First-principles data

Ba3N [Cmme] by HSEsol+SOC → mean density of states in a window of roughly ±0.2 eV centred on E_F 0.867 states/eV per atom
PdNiSn2 [P4mm], biaxial ε_∥ = +1.5%, (001) plane by v2-sregTM → mean density of states in a window of roughly ±0.2 eV centred on E_F 0.391 states/eV per atom, mean Fermi velocity ⟨v_F⟩ 6.011 10⁵ m/s
Ga2S2Te [R-3m] by TM → mean density of states in a window of roughly ±0.2 eV centred on E_F 0.230 states/eV per atom
ordered Cu3Si0.5Ge0.5 [Pmm2], uniaxial ε_[100] = -3%, ε_⊥ = 0 by rSCAN → mean density of states in a window of roughly ±0.2 eV centred on E_F 0.258 states/eV per atom
ordered SiS1.5Se0.5 [Fmm2], under 12 GPa by r²SCAN+D3(BJ) → mean density of states in a window of roughly ±0.2 eV centred on E_F 0.333 states/eV per atom
CrTi2HfN4 [Cmmm], uniaxially strained by +1% along [010] by WC → mean density of states in a window of roughly ±0.2 eV centred on E_F 0.423 states/eV per atom, spin polarisation in the vicinity of the Fermi level -11.38 %, maximum local spin moment 1.478 μ_B
SbP5 [Cm], -3% biaxial strain in the (001) plane by HSE06+D3(BJ) → mean density of states in a window of roughly ±0.2 eV centred on E_F 0.061 states/eV per atom
fcc cobalt, uniaxially strained by -3% along [001] by DFT (r2SCAN) → mean density of states in a window of roughly ±0.2 eV centred on E_F 0.712 states/eV per atom, mean Fermi velocity ⟨v_F⟩ 5.235 10⁵ m/s, spin polarisation in the vicinity of the Fermi level -67.07 %, maximum local spin moment 1.979 μ_B [observed: Co (cubic close-packed (fcc), nanocrystalline, Fm-3m): ordered moment 1.8 μB (film, 21.6 nm, for Co, 300 K, SQUID magnetometry)]